Simulation summary

compound & space group & system & method & remark & result & measured \\
\hline
NiAs-type molybdenum mononitride & P6$_3$/mmc & +0.75% biaxial strain in the (0001) plane & DFT-PBE & - & mean atomic volume 10 Å3/atom & unstrained MoN (P63mc): volume = 10.01 Å³/atom (diffraction) \\
InK$_2$BO$_4$ & F$\bar{4}$3m & - & DFT-r2SCAN & - & electron effective mass 0.41 mₑ & - \\
Cd8S5Se3 & Pm & -0.5% uniaxial strain along [001] & DFT (LDA) & - & mean atomic volume 25 Å3/atom & - \\
CdZn3Se2Te2 & Pm & -1.2% biaxial strain in the (001) plane & DFT-r2SCAN & doubtful & directional harmonic mean hole mass ⟨1/m$_h$*⟩⁻¹ 0.492 mₑ & - \\
ordered In$_{0.75}$Ga$_{0.25}$P & P$\bar{4}$3m & -3.6% uniaxial strain along [110], other dimensions held & DFT-PBEsol & without LO-TO splitting & top zone-centre optical mode 347 cm⁻¹ & - \\
HfSiO4 & F-43m & - & SevenNet-0 (machine-learned potential) & - & mean atomic volume 23 Å3/atom & HfSiO4 (I41/amd): volume = 10.73 Å³/atom (diffraction) \\
PbCdSTe & Pmm2 & - & PET-OMAD-S (machine-learned potential) & - & wavenumber of the lowest-lying optical phonon at the Brillouin zone centre (negative if imaginary) -98.55 cm⁻¹ & - \\
ordered GaTe$_{0.5}$Se$_{0.5}$ & - & two-dimensional crystal & HSE06@PBE & doubtful & conduction band minimum below the vacuum level 3.5 eV & - \\
InSbTe$_3$ & Immm & at 6 GPa & DFT-PBEsol & doubtful & density of states within about 0.2 eV of the Fermi energy 0.351 states/eV per atom & - \\
SnGeBi$_4$S$_8$ & C2/m & - & GLLB-SC & - & electron effective mass 0.26 mₑ & - \\
stannite CZTSe & - & -1.6% biaxial strain in the (110) plane & DFT-PBEsol & - & lattice parameter a 5.662 angstrom; c 11.15 angstrom; ρ$_{calc}$ 5.829 g/cm³; mean nearest-neighbour distance 2.406 angstrom; shortest center-to-vertex distance in the Se coordination polyhedron 2.372 angstrom; distance from selenium to the furthest atom in its first coordination sphere 2.585 angstrom & unstrained Cu2ZnSnSe4 (stannite, I-42m): a = 5.681, c = 11.34 Å (300 K), density = 5.67 g/cm³ (298 K) \\
Al$_8$Te$_4$Se$_3$S & P3m1 & - & r2SCAN+rVV10 & - & calculated bandgap 1.2 eV & - \\
SiC2 & P-3m1 & -1% biaxial strain in the (0001) plane & Tersoff (force field) & - & wavenumber of the lowest-lying optical phonon at the Brillouin zone centre (negative if imaginary) 263.9 cm⁻¹ & - \\
AlGaCO & P3m1 & - & MS2 & doubtful: the average over energy may be far from the value at the Fermi level itself, and can even change the other way & density of states within about 0.2 eV of the Fermi energy 0.103 states/eV per atom & - \\
InSbS3 & - & sheet & DFT-PBE & doubtful & conduction band minimum below the vacuum level 4.8 eV & - \\
ordered Ge$_{0.25}$Si$_{0.75}$O$_2$ & C2 & at 8 GPa & rigid-ion Morse (force field) & without LO-TO splitting & top zone-centre optical mode 1083 cm⁻¹ & - \\
Bi$_2$AuAgK$_4$ & C2/m & - & HSE06@PBE & - & calculated E$_g$ (direct) 1.666 eV & - \\
cubic perovskite calcium titanium oxide & - & - & GW (G0W0 from PBE) & - & calculated E$_g$ (direct) 3.785 eV & CaTiO3 (orthorhombic perovskite, Pnma): smallest direct gap = 3.5 eV (Gamma-Gamma, approximate) \\
beta-tellurium trioxide & - & at 5 GPa & DFT-PBE & - & volume change -5.085 % & - \\
Mn$_2$SrO$_4$ & Fddd & on the lattice of CaMn2O4 & WC & - & magnetization M 0.0 Bohr magnetons per atom & - \\
Cd$_2$ZnBaO$_4$ & P4/mmm & - & MACE-MPA-0 (machine-learned potential) & without LO-TO splitting & top zone-centre optical mode 556 cm⁻¹ & - \\
ordered In$_{0.75}$Al$_{0.25}$N & Cm & +1.5% biaxial strain in the (001) plane & DFT-r2SCAN & - & mean atomic volume 14 Å3/atom & - \\
Sn$_3$CdO$_4$ & - & two-dimensional crystal, on the lattice of PbSn3O4 & HSE06@PBE & - & calculated E$_g$ (direct) 2.506 eV & - \\
ordered Sn$_{0.5}$Si$_{0.5}$C & P6$_3$mc & - & PET-OMat-S+D3(BJ) (machine-learned potential) & - & wavenumber of the lowest-lying optical phonon at the Brillouin zone centre (negative if imaginary) 85.55 cm⁻¹ & - \\